PBE+U gives MgFe3Si2O8 (C2/m, no. 12) an a-axis length of 10.44 angstrom, a length of lattice vector b of 6.067 angstrom, a unit-cell edge length c of 4.976 angstrom and an interaxial angle β in the conventional cell of 90.10 degrees. DFT (PBE) gives fluorite-type SnO2 a theoretical direct gap Eg,dir of 1.637 eV. When SnO2 (P42/mnm) is measured, the band gap is 3.6 eV (300 K, optical). HSE06@PBE gives a 2D slab of Pb5SnO6 (remark: doubtful) an electron affinity (EA) of 1.7 eV. r2SCAN meta-GGA gives LuYGa2O6 (Imm2, no. 44) (remark: without LO-TO splitting) a highest optical phonon frequency at Γ of 725 1/cm. GFN1-xTB (tight binding) gives ordered W0.5Mo0.5SSe (Pm, no. 6) (-1.5% (001) biaxial strain) (remark: doubtful: it relaxed to a cell whose proportions differ from the given one's by over 8%) an electron effective mass m* of 0.73 m0. DFT (PBEsol) predicts that O2-LiCoO2 (P63mc) (remark: doubtful) has a total (electronic + ionic) dielectric constant of 16. MACE-MPA-0 (machine-learned potential) predicts that AuIn (P4/mmm, no. 123) (under uniaxial strain of +3% in the [001] direction) (remark: without LO-TO splitting) has a highest optical phonon frequency at Γ of 82 1/cm. PET-OMat-S+D3(BJ) (machine-learned potential) predicts that Cu2BiSbS4 (P21/m) (-2.4% uniaxial strain along [010]) has an energy difference ΔE with respect to the unstrained lattice of 2.448 meV atom⁻¹ and a uniaxial stress (+ tensile, − compressive) of -1.615 GPa. DFT (PBEsol) predicts that YNbC2 (R-3m, no. 166) has an a-axis length of 3.278 angstrom, a unit-cell edge length c of 16.63 angstrom, a density of 6.627 g/cm3 and a ⟨dNN⟩ of 2.299 angstrom. revTPSS gives HfNbC2 (P4/mmm, no. 123) an atomic volume of 12 Å3/atom. DFT (PBEsol) gives Zr3Ta2Si3 (P63/mcm, no. 193) a heat of formation of -0.8 eV per atom. PET-MAD-S 1.6 (machine-learned potential) gives Al3InN4 (P-43m) (at 1.5 GPa) a lowest optical phonon frequency at Γ (imaginary shown as negative) of 207.0 1/cm.